Q: What does DFT-HSE06 give for Zr_Nb (next to 4 Nb and 8 Pt) in Nb4Pt3Rh (P4/mmm, No. 123) (sublattice concentration 1/16)?
A: The DOS near EF (about ±0.4 eV) is 0.517 states/eV per atom.

Task: estimate the r2SCAN+SOC result for Pt2PuSi2 (P4/nmm, No. 129) (remark: not the ground state).
Answer: DOS near EF (about ±0.4 eV) 0.858 states/eV per atom, largest local spin magnetic moment μ_spin 4.836 Bohr magnetons and maximum absolute site-resolved orbital moment m_orb 1.533 Bohr magnetons

Q: What does HSE12s give for Ag3Mg2Sc2 (R-3m, No. 166)?
A: The DOS near EF (about ±0.2 eV) is 0.428 states/eV per atom.

Q: What does DFT-r2SCAN give for neutral V_As (site 4 of 4) in As2MgPd4 (P1, No. 1) (calculated in a cell of 28 atoms)?
A: The average displacement of first-nearest-neighbor atoms away from the defect site is 0.011 Å and the largest host-atom relaxation distance is 0.409 Å.

Task: estimate the optPBE-vdW result for neutral V_Ag in AgAu3Sr2 (Cm, No. 8) (calculated in a cell of 24 atoms).
Answer: DOS near EF (about ±0.4 eV) 0.324 states/eV per atom

Q: What does SevenNet-l3i5+D3(BJ) (machine-learned potential) give for Sn_Zn in stannite CZGSe (sublattice concentration 1/4)?
A: The ΔE_sub is 1.08 eV.

Task: estimate the PBEsol+SOC result for Ru_Si in ilmenite-type zinc metasilicate (R-3, No. 148) (sublattice concentration 1/8).
Answer: net spin magnetic moment per cell 1.985 Bohr magnetons, largest local spin magnetic moment μ_spin 1.373 Bohr magnetons and maximum absolute site-resolved orbital moment m_orb 0.031 Bohr magnetons

Q: What does OFR2 give for AlCo6Fe4Ga (C2/m, No. 12) (remark: doubtful: it includes the strain energy of another functional's geometry)?
A: The heat of formation is -0.23 eV per atom.

Task: estimate the PET-OMat-S (machine-learned potential) result for neutral Y_Al (site 1 of 3) in Al9LaY2 (C2/m, No. 12) (36-atom supercell, elemental reference states).
Answer: defect formation energy 1.50 eV

Q: What does DFT-r2SCAN give for vanadium on the Ti site in In5Ti2 (P4/mbm, No. 127) (sublattice concentration 1/8)?
A: The DOS near EF (about ±0.4 eV) is 0.603 states/eV per atom.

Task: estimate the DFT-PBEsol result for the (1 1 0) surface of AsBaBiCaCd (Cmc2_1, No. 36) (8.9 Å slab).
Answer: surface energy per unit area 0.72 J/m2

Q: What does DFT-r2SCAN give for neutral H_i in Cu7Rh (Fm-3m, No. 225) (calculated in a cell of 32 atoms)?
A: The largest host-atom relaxation distance is 0.053 Å.

Task: estimate the r2SCAN+rVV10 result for the (1 0 0) surface of GaNi4Ta (C2/m, No. 12) (8.5 Å slab).
Answer: DOS near EF (about ±0.2 eV) 0.619 states/eV per atom

Q: What does DFT (LDA) give for a neutral Sn-on-S antisite (site 1 of 3) in Sn3GeS3Se5 (P3m1) (48-atom cell, from the pure elements) (remark: doubtful: it includes the strain energy of another functional's geometry)?
A: The defect formation energy is -0.48 eV.

Q: What does DFT (LDA) give for B substituting for C in rock-salt ZrC (Fm-3m) (1 in 16) (remark: doubtful: it includes the strain energy of another functional's geometry)?
A: The ΔE_sub is 1.02 eV.

Q: What does DFT-PBEsol give for Ru_Os in K2OsBr6 (potassium hexabromoosmate(IV)) (I4/m, No. 87) (sublattice concentration 1/4)?
A: The DOS near EF (about ±0.4 eV) is 0.450 states/eV per atom, the spin polarization near the Fermi level is -72.55 %, the net spin magnetic moment per cell is 8 Bohr magnetons and the largest local spin magnetic moment μ_spin is 1.339 Bohr magnetons.

Q: What does PET-OMat-S (machine-learned potential) give for stannite Cu2GeHgS4 (I-42m, No. 121)?
A: The cell volume per atom is 20.4 Å³/atom.
Experiment gives it a volume of 19.84 Å³/atom (diffraction).

Task: estimate the SevenNet-l3i5 (machine-learned potential) result for Ti4ZnGa11 (P4mm).
Answer: heat of formation -0.37 eV per atom

Q: What does r2SCAN+D3(BJ) give for Pt_Ag in AgCN4H4 (P-1, No. 2) (sublattice concentration 1/4)?
A: The calculated maximum bandgap in the neighbourhood of the Fermi energy is 1.285 eV and the calculated ε(lowest unoccupied) − ε(highest occupied) is 0.707 eV.

Q: What does DFT-PBEsol give for neutral V_O in Cu2LaLuO2Se2 (P4mm, No. 99) (32-atom supercell, elemental reference states)?
A: The defect formation energy is 6.16 eV.

Q: What does DFT-PBEsol give for Pt_Ni in MnN2Ni (I-42d, No. 122) (sublattice concentration 1/8)?
A: The DOS near EF (about ±0.4 eV) is 0.684 states/eV per atom.

Task: estimate the DFT (LDA) result for Ge substituting for Si in LaV2Si2C (P4/mmm) (1 in 8) (remark: doubtful: it includes the strain energy of another functional's geometry).
Answer: ΔE_sub 0.07 eV

Q: What does PET-OMAD-S (machine-learned potential) give for B4C4LiNa3 (P-6m2, No. 187)?
A: The single-crystal elastic constant C44 is 23.40 GPa, the highest Gamma-point phonon wavenumber of the calculated cell is 964.7 cm-1 and the ν (Hill average) is 0.264.

Task: estimate the DFT-r2SCAN result for the (1 1 0) surface of Au3Mg8Sn2 (Cmmm, No. 65) (7.6 Å slab).
Answer: work function 3.72 eV

Task: estimate the DFT-HSE06 result for the (100) surface of SrCuPtGe2 (I-4m2) (6.4 Å film) (remark: doubtful).
Answer: DOS near EF (about ±0.2 eV) 0.404 states/eV per atom

Task: estimate the optB88-vdW result for LaPdGa (P-62m) (remark: doubtful: it includes the strain energy of another functional's geometry).
Answer: heat of formation -0.83 eV per atom

Task: estimate the DFT-PBEsol result for the (11-20) surface of Sc4PtNi2Au (R-3m) (11.4 Å film).
Answer: surface energy per unit area 1.35 J/m2

Task: estimate the DFT-r2SCAN result for the (0 1 0) surface of AlAu6Y (C2/m, No. 12) (6.5 Å slab).
Answer: surface energy per unit area 1.01 J/m2

Q: What does optPBE-vdW give for the (0 0 1) surface of Sn2YZn2 (Cmcm, No. 63) (6.5 Å slab)?
A: The work function is 4.25 eV.

Q: What does DFT-PBEsol give for a (110) film of Fe5CoNi4 (about 8 Å thick ({310} on the underlying tetragonal axes), with Mn for the outermost Fe)?
A: The total magnetic moment per atom is 1.87 μB/atom.

Q: What does TM give for Ag2Ga7Sr3 (C2/m, No. 12)?
A: The DOS near EF (about ±0.4 eV) is 0.388 states/eV per atom.

Task: estimate the DFT-r2SCAN result for MgTaOs2 (P4/mmm).
Answer: incompressibility 210 GPa